* GaAlN2 (P3m1): r2SCAN meta-GGA D_calc 4.75 g cm⁻³, energy relative to the most stable decomposition products 9 meV atom⁻¹, cohesive energy Ec 5.13 eV atom⁻¹
* Er₃Ni₇Be₂ (R-3m): r2SCAN meta-GGA K0 143 GPa
* Cu₂₃PdO₂₄ (P-1): r2SCAN+U modulus of rigidity (G) 29 GPa, elastic modulus (E) 81 GPa
* Cu₂CdGeTe₃S (Cm): HSE06 hybrid DFT enthalpy of formation -0.34 eV atom⁻¹
* hexagonal magnesium boronitride: r2SCAN meta-GGA energy of the next band above the CBM at the same k-point, relative to the CBM 0.55 eV, minimum splitting between the top two valence bands near the VBM 0.00 eV, hole effective mass in the lightest direction 2.20 m0, depth of the highest opposite-spin valence state below the valence band maximum 0.00 eV, splitting between the top two valence bands at the VBM 0.00 eV
* m-hafnium(IV) oxide: the study of doping limits (r2SCAN, against HSE06's band edges) n-type doping limit below the conduction band minimum -0.11 eV, p-type Fermi level limit above Ev 0.92 eV, lesser of the p-type doping limit above EV and the n-type doping limit below EC -0.11 eV
* VOs (Pm-3m): r2SCAN meta-GGA maximum local moment m_max 0.82 μB, spontaneous magnetization 0.31 T, magnitude of the spin polarization at the Fermi level 65 %, magnetic energy difference ΔE = E_other − EFM (lowest-energy other order) 41.3 meV per magnetic atom
* Co₃In₂O₈ (C2/m): r2SCAN+U enthalpy of formation -1.41 eV atom⁻¹
* PdBe₃Cd₄Sn₈P₁₆ (I-4): r2SCAN meta-GGA modulus of rigidity (G) 30 GPa, elastic modulus (E) 79 GPa
* Cd₂SnGeAs₄ (I-4), lithium interstitial defect (Liᵢ): a hydrogen-like model (on r2SCAN+rVV10's band mass) (remark: a hydrogen-like estimate) depth of the donor charge transition level from the CBM 0.00 eV, distance of the deepest charge transition level from the closer band edge 0.00 eV
* double perovskite lanthanum zinc titanate: HSE06 hybrid DFT calculated minimum vertical gap between the valence and conduction bands 4.75 eV, D_calc 6.56 g cm⁻³, energy relative to the most stable decomposition products 25 meV atom⁻¹ [measured: band gap = 3.9 eV (powder, diffuse reflectance)]
* Ag16Be8HfSi7Te32 (I-4): HSEsol calculated band gap including spin-orbit coupling 1.59 eV, D_calc 5.93 g cm⁻³, energy relative to the most stable decomposition products 20 meV atom⁻¹